Simulation summary

| compound | symmetry | case | method | average volume per atom [Å^3/atom] | experimental value |
|---|---|---|---|---|---|
| La2CoNi7Zn2 | P-6m2 | +3% biaxial strain in the (0001) plane | DFT (PBEsol) | 14.8 | - |
| SiO₂ (silica) | Pna2₁ | - | non-SCC DFTB (tight binding) | 13.9 | SiO2 (P3121): volume = 12.58 Å³/atom (diffraction) |
| antifluorite magnesium stannide | - | external pressure of 1.5 GPa | SCAN | 24.9 | Mg2Sn (Fm-3m) at ambient pressure: volume = 25.73 Å³/atom (diffraction) |
| rock-salt silver chloride | - | - | DFT (PBE) | 21.8 | volume = 21.33 Å³/atom (diffraction) |
| Sb2Sn2O7 | Fd-3m | - | DFT (PBEsol) | 13.2 | - |
| CsCl-type nickel monoaluminide | - | - | DFT (PBE) | 12.1 | volume = 11.96 Å³/atom (diffraction) |
| cubic perovskite MgAgF₃ | - | - | DFT (PBEsol) | 12.0 | - |
| Zr₂PbSrO₆ | Pmm2 | - | SevenNet-0 (machine-learned potential) | 15.0 | - |
| AlGaPSb | Pmm2 | - | DFT (PBEsol) | 24.3 | - |
| Hg₂SSe | P3m1 | biaxially strained by +1.2% in the (0001) plane | Stillinger-Weber (force field) | 26.9 | - |
| B19 AuTi | Pmma | - | MACE-MPA-0 (machine-learned potential) | 17.0 | AuTi (Pm-3m): volume = 17.23 Å³/atom (diffraction) |
| GeSi₅ | P3m1 | - | optB88-vdW | 20.9 | - |
| Al₂GaInN₄ | Pm | biaxially strained by -1.2% in the (010) plane | PET-MAD-S 1.6 (machine-learned potential) | 11.7 | - |
| Ag5CuGaSn | Pmm2 | - | DFT (PBE) | 17.7 | - |
| Co₄Rh | R-3m | uniaxial [0001] strain of +1% | PET-OMat-S (machine-learned potential) | 11.8 | - |
| Cr2Cl5 | C2/c | - | MACE-MPA-0 (machine-learned potential) | 23.5 | - |
| trigonal Se | P3121 | - | r2SCAN+D3(BJ) | 27.0 | volume = 27.26 Å³/atom (diffraction) |
| SnSi₄C₅ | I-4 | - | DFT (PBE) | 11.5 | - |
| LiCuCl2 | R-3m | at 6 GPa | MACE-MPA-0 (machine-learned potential) | 15.3 | - |
| BiSb3Se2Te4 | Imm2 | - | DFT (PBEsol) | 29.2 | - |
| PbSi₂N₄ | P2₁/m | - | PET-OMAD-S (machine-learned potential) | 13.0 | - |
| CeNO₄ | Cmcm | uniaxial [100] strain of +1.5% | DFT (PBE) | 17.2 | - |
| Fe2CoPd | P4/mmm | - | EAM (force field) | 12.4 | - |
| ZnCd₂S₂Se | Imm2 | - | DFT (PBEsol) | 23.9 | - |
| TiGe₂O₆ | C2 | - | r2SCAN meta-GGA | 15.1 | - |
| RbAsF₆ (rubidium hexafluoroarsenate) | R-3 | - | DFT (PBEsol) | 15.4 | - |
| Pt3Cd3Ga2 | Pmm2 | at 8 GPa | PET-MAD-S 1.6 (machine-learned potential) | 16.0 | - |
| rock-salt tin telluride | Fm-3m | - | CHGNet 0.3.0 (machine-learned potential) | 33.0 | volume = 31.55 Å³/atom (diffraction) |
| TiWSSe₃ | P3m1 | - | GFN1-xTB (tight binding) | 18.2 | - |
| Mo₂NbHf | P2/m | - | r2SCAN meta-GGA | 17.4 | - |
| wurtzite CdSe | P63mc | -1.2% biaxial strain in the (0001) plane | PBE+D3(BJ) | 28.0 | unstrained CdSe (P63mc): volume = 28.05 Å³/atom (diffraction) |
| AsTaF8 | Cmmm | at 0.5 GPa | PET-OMat-S+D3(BJ) (machine-learned potential) | 14.5 | - |